DFT results

Ca2 N4 Se1 Sr6 in R3m, +0.8% biaxial strain in the (0001) plane
functional: hybrid DFT (HSE06)
volume: 27.0 Å³ per atom

Ba1 F3 Rb1 in R3c
functional: PET-MAD-S 1.6 (machine-learned potential)
volume: 23.5 Å³ per atom

Ir1 Pt4 Ru1 Sc6 in C2/m
functional: DFT (r2SCAN)
volume: 17.2 Å³ per atom

Ru2Ti2CN in Pm
functional: DFT (LDA)
volume: 11.3 Å³ per atom

MgScNO in P4/mmm, at 6 GPa
functional: PET-OMat-S+D3(BJ) (machine-learned potential)
volume: 10.2 Å³ per atom

Ga1 Li2 Mg2 O6 Tl1 in C2
functional: MACE-MPA-0 (machine-learned potential)
volume: 10.3 Å³ per atom

Ge1 Si4 Sn3 in P2
functional: r2SCAN+SOC
volume: 25.5 Å³ per atom

Au1 In1 Pd2 in P4/mmm
functional: DFT (LDA)
volume: 15.9 Å³ per atom

Ag3 Ti5 in P-4m2
functional: DFT-PBEsol
volume: 16.3 Å³ per atom

Mo2Si3C5 in R3m
functional: HSE12
volume: 11.1 Å³ per atom

Mg7In in P-6m2
functional: SCAN
volume: 22.2 Å³ per atom

Mg3Cd2Se5 in R-3m
functional: hybrid DFT (HSE06)
volume: 21.5 Å³ per atom

In1 Sb1 Se1 in Pm
functional: r2SCAN+D3(BJ)
volume: 33.5 Å³ per atom

La1 O1 Pb1 in P4/nmm
functional: MACE-MPA-0 (machine-learned potential)
volume: 24.2 Å³ per atom

Al1 Zr2 in P-62m
functional: hybrid DFT (HSE06)
volume: 21.1 Å³ per atom

As2 In1 Zn1 in P2/m
functional: DFT (r2SCAN)
volume: 21.7 Å³ per atom

Pb2SeTe in Pmm2, +0.8% uniaxial strain along [010]
functional: DFT (LDA)
volume: 30.2 Å³ per atom

Si3 Sn2 in Imm2, at 4.5 GPa
functional: PET-OMAD-S (machine-learned potential)
volume: 23.8 Å³ per atom

Ag1 Ti1 in Pmma, +1.2% biaxial strain in the (010) plane
functional: DFT (r2SCAN)
volume: 17.3 Å³ per atom
experiment: unstrained Ag1 Ti1 (P4/mmm): volume 17.17 Å³/atom (diffraction)

δ-GaSe in P63mc, +1% uniaxial strain along [1-100]
functional: rVV10
volume: 25.8 Å³ per atom
experiment: unstrained GaSe (P63mc): volume 24.41 Å³/atom (diffraction)

MgZnSiO4 in Cmc21
functional: LC-ωPBE
volume: 8.7 Å³ per atom

Co1 Fe8 in I4/mmm
functional: r2SCAN+rVV10
volume: 9.8 Å³ per atom

Ba2 S2 Te2 Ti1 in I4/mmm
functional: DFT (r2SCAN)
volume: 29.7 Å³ per atom

Na1 Rb1 Te1 in P-62m
functional: MACE-MPA-0 (machine-learned potential)
volume: 40.6 Å³ per atom